Simulation summary

According to MACE-MPA-0 (machine-learned potential), Ge2SnN4 in #11 has a softest optical mode frequency at q = 0 (negative if unstable) of 78.11 cm^-1.
At the DFT (r2SCAN) level, Ni4TiPbO8 in #216 (remark: not the ground state) shows a volume per atom of 11.0 Å3/atom.
At the RPBE level, 21R-SiC in #160 shows a calculated smallest valence-to-conduction band gap at the same k-point of 3.007 eV. Experiment gives SiC (cubic, F-43m) a smallest direct gap of 6.0 eV (300 K).
According to revPBE, ordered Sn0.25Si0.75 in #115 (+0.75% uniaxial strain along [110]) has a volume per atom of 24.3 Å3/atom.
At the DFT (r2SCAN) level, TaWMo in #38 shows an enthalpy of formation of -0.12 eV per atom.
According to DFT-PBEsol, TaNbMo2P4 in #38 (+1.5% biaxial strain in the (001) plane) has a density of states within about 0.2 eV of the Fermi energy of 0.479 states/eV per atom.
At the DFT-PBE level, SrZn2Sb2 in #164 shows a density of states within about 0.2 eV of the Fermi energy of 0.040 states/eV per atom.
At the DFT-PBE level, InAlO3 in #160 (+0.8% uniaxial strain along [0001]) (remark: without LO-TO splitting) shows a highest optical phonon frequency at Γ of 621 cm^-1.
At the DFT-PBEsol level, ordered TiSi0.75Ge0.25 in #10 (+2.4% biaxial strain in the (001) plane) shows a density of states within about 0.2 eV of the Fermi energy of 0.529 states/eV per atom, a ΔE vs. the undeformed cell of 8.081 meV/atom and an average of the two in-plane principal stresses (tension taken as positive) of 3.820 GPa.
According to DFT-PBE, Li4PH in I41/a has an orientationally averaged effective hole mass (harmonic average) of 1.295 mₑ.
According to DFT-PBEsol, In3GaP2As2 in #38 (at 0.5 GPa) has a unit cell dimension a of 4.150 Å, a unit-cell parameter b of 8.274 Å, a c-axis length of 11.73 Å, a ρ of 5.161 g cm⁻³, an average nearest-neighbor distance of 2.489 Å and a d_min(P–first shell) of 2.398 Å.
According to DFT-PBE, Cs2CuF6 in #225 (-3% uniaxial strain along [111]) has a density of states within about 0.2 eV of the Fermi energy of 0.602 states/eV per atom, a spin polarisation in the vicinity of the Fermi level of 99.99 %, a maximum atom-resolved spin moment of 0.483 Bohr magnetons, a ΔE vs. the undeformed cell of 0.835 meV/atom and a σ_uniaxial (tensile > 0) of -0.550 GPa.
According to DFT (LDA), cubic perovskite TlMnF3 has an orientationally averaged effective hole mass (harmonic average) of 3.454 mₑ and a maximum atom-resolved spin moment of 4.764 Bohr magnetons. Measurements on TlMnF3 (Pm-3m) find an ordered moment of 4.9 μB (cubic perovskite, for Mn, 4.2 K, neutron diffraction).
At the EAM (force field) level, Zr2FePd3 in R-3m shows a softest optical mode frequency at q = 0 (negative if unstable) of 48.82 cm^-1.
According to DFT-PBE, CsCl-type RbI in #221 (at 1 GPa) has a volume per atom of 42.0 Å3/atom. Experimentally, RbI (Fm-3m) at ambient pressure has a volume of 49.47 Å³/atom (diffraction).
At the PET-OMat-S (machine-learned potential) level, Al3P2As in #156 shows a G_VRH of 44.24 GPa, a VRH-averaged elastic modulus E of 111.3 GPa, a stiffness matrix element C11 of 143.8 GPa, a stiffness matrix element C12 of 47.41 GPa, a stiffness matrix element C13 of 38.44 GPa and a stiffness matrix element C33 of 153.4 GPa.
At the r²SCAN+rVV10 level, SbFeO3 in #160 (+1.5% uniaxial strain along [0001]) shows a net magnetic moment μ of 0.00 μ_B/atom.
According to PBE+D3, GaSb (-2.4% uniaxial strain along [001]) has a volume per atom of 29.4 Å3/atom.
According to PET-OMat-S (machine-learned potential), Pb3HfZr2Se9 in P3m1 (at 1 GPa) has a volume per atom of 29.8 Å3/atom.
According to LAK, ZrSiC2 in #160 has a me* of 0.75 mₑ.
At the DFT-PBE level, CsBa2AsBr2 in #187 shows a volume per atom of 42.1 Å3/atom.
According to AM05, a two-dimensional crystal of Hf2Pt2Se3S5 has an electron affinity χ of 4.70 eV.
At the mBJ level, CuCrO2 in #12 (-1% biaxial strain in the (001) plane) shows a calculated band gap of 1.89 eV. When unstrained CuCrO2 (R-3m) is measured, the band gap is 3.2 eV.
According to PBE+D3, quartz (SiO2) in #154 has a ΔE relative to C2/c of -24.80 meV/atom.
According to PBE+D3(BJ), B1 AgCl has a static εr of 11.7. When it is measured, the static permittivity is 12.3 (rock salt (B1), at 1 MHz).
At the EAM (force field) level, Al2Cu in #164 (+2.4% biaxial strain in the (0001) plane, other dimensions held) shows a ΔE vs. the undeformed cell of 13.69 meV/atom and an average of the two in-plane principal stresses (tension taken as positive) of 6.350 GPa.
According to DFT-PBEsol, In2GaAsN4 in #82 has a calculated smallest valence-to-conduction band gap at the same k-point of 0.307 eV.
According to DFT-PBEsol, Sc2Ga2AlN5 in #160 has a me* of 0.35 mₑ.
According to PBE+U, NaMn4V3O12 in #204 has a net magnetic moment μ of 1.00 μ_B/atom.
According to DFT-PBEsol, In3N2As in #44 (+2% biaxial strain in the (001) plane) has a unit cell dimension a of 3.808 Å, a unit-cell parameter b of 11.59 Å, a c-axis length of 5.205 Å, a ρ of 6.466 g cm⁻³, an average nearest-neighbor distance of 2.246 Å and a d_min(As–first shell) of 2.582 Å.
According to DFT-PBEsol, skutterudite YOs4P12 has a ρ of 7.788 g cm⁻³, an average nearest-neighbor distance of 2.357 Å, a unit cell dimension a of 8.046 Å and a ⟨d⟩ from the Y site to its 20 NNs of 3.247 Å. In the lab, it shows a = 8.062 Å (powder XRD).
According to DFT-PBEsol, Ta2WMo2 in Fmmm (-1.6% uniaxial strain along [001]) has a density of states within about 0.2 eV of the Fermi energy of 0.544 states/eV per atom, a ΔE vs. the undeformed cell of 3.607 meV/atom and a σ_uniaxial (tensile > 0) of -4.423 GPa.